According to r2SCAN+U, Tl2MnPdF6 in P4/mmm has a largest atomic moment of 4.17 μB, a magnetisation of 0.00 T and a lead of parallel spins over the best other order of -206 meV per magnetic atom.
According to r²SCAN, ScNi2Si in Cmcm has a volume of 13.5 Å³ per atom.
At the PBE level, NaCr3O8 in C2/m shows a volume of 13.9 Å³ per atom.
According to r2SCAN+rVV10, cobalt oxyfluoride in Pca21 has a density of 5.13 g/cm³, an energy above competing phases of 52 meV/atom and a cohesive energy of 4.60 eV/atom.
At the r2SCAN+rVV10 level, Cs2MgRu(CN)6 in Fm-3m shows a formation energy of -0.45 eV per atom.
At the HSEsol level, ZnP2 in Pna21 shows a computed least direct gap of 2.50 eV, a density of 3.63 g/cm³ and an energy above competing phases of -104 meV/atom. When ZnP2 (P43212) is measured, the smallest direct gap is 2.46 eV (at an unstated temperature). When ZnP2 (phase not stated) is measured, the density is 3.51 g/cm³.
At the rev-vdW-DF2 level, tetragonal bismuth oxybromide in P4/nmm shows a density of 7.94 g/cm³ and an energy above competing phases of -89 meV/atom. As measured, it has a density of 8.082 g/cm³ (tetragonal, 288 K).
At the r²SCAN level, TaIr5P in P4/mmm shows a formation energy of -0.64 eV per atom.